Simulation summary

| crystal | space group | system | method | remark | result | expt. |
|---|---|---|---|---|---|---|
| rhombohedral Ba8Ni3Ta4O24 | R-3m | - | r²SCAN+U | - | formation energy -2.76 eV per atom | - |
| YPbSnGe | Cmcm | (151) surface | r2SCAN | - | work function 4.02 eV | - |
| CsTi9C6O6 | C2/m | - | r2SCAN | - | bulk modulus 99 GPa | - |
| tetragonal MgGaAlO4 | P4122 | - | HSE06 | - | theoretical least direct gap 5.60 eV | - |
| Y8Ir | P-3m1 | - | r2SCAN | the magnetic order is undecided | magnetic moment 0.00 μB per atom | - |
| rhombohedral U2Ta4Al7 | R-3m | - | r2SCAN | - | largest atomic moment 2.05 μB; magnetisation 0.00 T; size of the spin polarisation at Fermi level 0.00 %; lead of parallel spins over the best other order -39 meV per magnetic atom | - |
| orthorhombic CuInPb2(0 1 0) slab | Cmcm | - | r2SCAN | - | work function 3.82 eV | - |
| hexagonal TiNb3Se6 | P6322 | - | r²SCAN+rVV10 | the magnetic order is undecided | magnetic moment 0.10 μB per atom | - |
| orthorhombic YRhO3(0 2 1) slab | Pnma | - | r2SCAN | - | surface energy 2.03 J/m² | - |
| tetragonal Fe5GaB2 | I4/mcm | - | r2SCAN | - | magnetic moment 1.48 μB per atom | - |
| triclinic Hg30Be8SnTcSe40 | P1 | - | r²SCAN+rVV10 | the magnetic order is undecided | largest atomic moment 3.29 μB; magnetisation 0.03 T; lead of parallel spins over the best other order 0.0 meV per magnetic atom | - |
| orthorhombic V17Si40 | C222 | - | r2SCAN | - | elongation of the equilibrium shape 1.01; flatness of the equilibrium shape 3.64; share of the equilibrium shape on its main form of face 66 %; mean surface energy of the equilibrium shape 1.02 J/m² | - |
| SnWO4 | Pnma | - | r2SCAN | - | volume 19.5 Å³ per atom | SnWO4 (Pnna): volume = 13.65 Å³/atom (diffraction) |
| NaCa3CoO6 | C2 | - | r2SCAN | the magnetic order is undecided | largest atomic moment 1.50 μB; magnetisation 0.16 T; lead of parallel spins over the best other order 1 meV per magnetic atom | - |
| tetragonal PbPtSnO6 | P42nm | - | r²SCAN+rVV10 | - | formation energy -1.20 eV per atom | - |
| orthorhombic FeNiP(0 1 3) slab | Pnma | - | r2SCAN | - | work function 4.63 eV | - |